Computed values

At the r2SCAN+rVV10 level, Er2C2Te in C2/m (remark: 4f levels left out) shows a theoretical band gap of 0.00 eV.
At the HSE level, WB26N27 in Cm shows a theoretical band gap of 1.59 eV.
At the HSE level, Cd2Si2SbAs3 in C2, monoclinic shows a theoretical band gap of 1.12 eV.
At the evGW0 level, ZrSnS3 in Pnma shows a theoretical band gap of 1.93 eV. When it is measured, the band gap is 1.21 eV (powder, optical measurement).
At the HSE level, Ba3Ta2O8 in R-3m shows a theoretical band gap of 6.05 eV.
According to HSE, MnMo2Te4 in C2/m has a theoretical band gap of 0.85 eV.
At the r²SCAN level, In3RhSc4 in P4/mmm, tetragonal shows a theoretical band gap of 0.00 eV.
According to HSE, hexagonal Y2O2S in P-3m1 has a theoretical band gap of 4.12 eV. Measurements on it find a band gap of 4.7 eV.
According to G0W0 with spin-orbit coupling, PtRb2C2 in P-3m1, trigonal has a theoretical band gap of 1.88 eV.
At the HSE level, BaSrLa4O8 in Pmc21 shows a theoretical band gap of 4.65 eV.
At the an optimally tuned hybrid with spin-orbit coupling level, BiTaO4 in P-1 shows a theoretical band gap of 4.10 eV. In the lab, it shows a band gap of 2.77 eV (powder, UV-visible diffuse reflectance).
According to DD-r2SCANH with spin-orbit coupling, germanium(II) oxide in P2_12_12_1, orthorhombic has a theoretical band gap of 1.96 eV.
According to an optimally tuned hybrid with spin-orbit coupling, Na3ScBr6 in P-31c has a theoretical band gap of 6.88 eV.
At the HSE level, GeSi3 in P-4m2 shows a theoretical band gap of 0.92 eV.
According to r2SCAN+rVV10, Ga2SeS2 in I4_1md, tetragonal has a theoretical band gap of 2.89 eV.
At the evGW0 level, Cd2HgTe3 in Cc, monoclinic shows a theoretical band gap of 1.10 eV.
At the HSE level, RbSH in I4/m shows a theoretical band gap of 4.61 eV.
According to HSE, PdBe8Cd15O24 in P1, triclinic has a theoretical band gap of 1.79 eV.
At the GW (G0W0 from r2SCAN) level, Al2SbAs in P-4m2, tetragonal (start: r²SCAN) shows a theoretical band gap of 1.63 eV.
At the HSE level, PbMgF6 in R-3 shows a theoretical band gap of 5.44 eV.
According to HSE, ScZnRbSe3 in Cmcm, orthorhombic has a theoretical band gap of 2.63 eV.
At the HSE level, skutterudite Ir2Sn3Te3 shows a theoretical band gap of 1.14 eV.
According to r2SCANh, wurtzite-stannite MgCu2SiSe4 has a theoretical band gap of 2.06 eV.
At the an optimally tuned hybrid level, CaTi3O7 in Pnma shows a theoretical band gap of 5.86 eV.
According to an optimally tuned hybrid with spin-orbit coupling, Bi2GeO5 in Cmc2_1, orthorhombic has a theoretical band gap of 4.01 eV. When Bi2GeO5 (orthorhombic, Cmc21) is measured, the optical gap is 3.35 eV (powder, nanostructure, from absorption edge near 370 nm, nanosheet microflowers, UV-vis diffuse reflectance).
According to r2SCAN+rVV10, corundum-type Ta2Mg4O9 has a theoretical band gap of 4.83 eV.
At the HSE level, Bi2OS2 in P4/nmm, tetragonal shows a theoretical band gap of 1.28 eV. In the lab, it shows a band gap of 0.99 eV (tetragonal layered, CeOBiS2 type, powder, diffuse reflectance).
At the HSE level, 2H-WSe2 in P63/mmc shows a theoretical band gap of 1.42 eV. As measured, it has a band gap of 1.3 eV (2H, time-resolved ARPES).
According to HSE, MgCd2Te3 in Cc has a theoretical band gap of 2.08 eV.
At the r2SCAN+rVV10 level, cubic zirconium dioxide shows a theoretical band gap of 3.88 eV. In the lab, ZrO2 (Fm-3m) shows a band gap of 5.8 eV (cubic fluorite, indirect).
At the HSE level, TaMg2N3 in Cmc2_1, orthorhombic shows a theoretical band gap of 4.23 eV.
At the DD-RSH-CAM with spin-orbit coupling level, BeZnSi2P4 in I-4 shows a theoretical band gap of 1.99 eV.